According to MACE-MPA-0 (machine-learned potential), AuBiO2 (P3m1) (remark: doubtful: it relaxed to a cell whose proportions differ from the given one's by over 8%) has a formation energy from the elements of -0.5 eV atom⁻¹.
At the WC level, rock-salt AgCl (Fm-3m) shows a mh* (harmonic average over directions) of 0.712 mₑ.
At the DFT (LDA) level, Tl-2201 (Tl2201) (I4/mmm) (-1.5% biaxial strain parallel to (100)) shows a V/N of 15 Å3/atom. In experiments on unstrained Tl2Ba2CuO6 (Cmce), the volume is 15.87 Å³/atom (diffraction).
At the DFT-r2SCAN level, O3-NaO2Rh (-0.75% biaxial strain parallel to (0001)) shows a computed electronic band gap of 1.7 eV. When unstrained NaO2Rh (R-3m) is measured, the band gap is 1.8 eV (298 K, UV-vis diffuse reflectance).